With HSE06, we obtain for the PtPdNi2(11-20) surface (R3m, No. 160) (5.3 Å thick) a calculated band gap of 0.00 eV.

Calculations on the TiRh5Ga4(110) surface (P4/mmm, No. 123) (8.3 Å thick) with HSE12s yield a calculated band gap of 0.00 eV.

With HSE06, we obtain for the Sc4Ag2ZnGa(11-20) surface (R-3m, No. 166) (9.5 Å thick) a calculated band gap of 0.00 eV.

With HSE06, we obtain for GaIn2N3 (Imm2, No. 44) a calculated band gap of 1.09 eV.

Calculations on a (100) slab of Ta4N5 (thickness: approx. 14 Å) with HSE06 yield a calculated band gap of 0.00 eV.

With rev-vdW-DF2, we obtain for the (100) surface of Ti5WGe2Si2 (Cmmm) (3.5 Å film) a calculated band gap of 0.00 eV.

With optB86b-vdW, we obtain for MnCoO4 (C2/m, No. 12) (remark: doubtful) a calculated band gap of 0.00 eV.

Calculations on the Zr5MnSb2(100) surface (I4/mcm, No. 140) (11.0 Å thick) with PBEsol yield a calculated band gap of 0.00 eV.

Calculations on the AuAl(0001) surface (P63/mcm, No. 193) (7.1 Å thick) with HSEsol yield a calculated band gap of 0.00 eV. As measured, bulk AuAl (monoclinic B31, P21/m) has a band gap of 0 eV (metallic, no gap).

Calculations on CGSe (I-42m, No. 121) with PBEsol+D3(BJ) yield a calculated band gap of 1.23 eV. Experiment gives CuGaSe2 (chalcopyrite, I-42d) a band gap of 1.64 eV (direct).

Calculations on the MgSc4AgZn2(11-20) surface (R-3m, No. 166) (11.9 Å thick) with HSEsol yield a calculated band gap of 0.00 eV.

Calculations on PdPt3Si4 (Pm, No. 6) with PBEsol yield a calculated band gap of 0.00 eV.

Calculations on digallium pentatelluride (C2/m, No. 12) with HSE06+D3(BJ) yield a calculated band gap of 0.54 eV. Experiment gives Ga2Te5 (I4/m) a smallest direct gap of 1.36 eV (film, optical absorption corrected for scattering).

With HSE12+SOC, we obtain for a (001) slab of ZrAg4 (parent-cubic {110} orientation, thickness of about 14 Å, with replacement of the outermost silver by copper) a calculated band gap of 0.00 eV.

With HSE12s, we obtain for a (110) film of Zr2NbAg (about 7 Å thick, with Li for the outermost Ag) a calculated band gap of 0.00 eV.

Calculations on Zr3N2 (R-3c) with HSE06 yield a calculated band gap of 0.00 eV.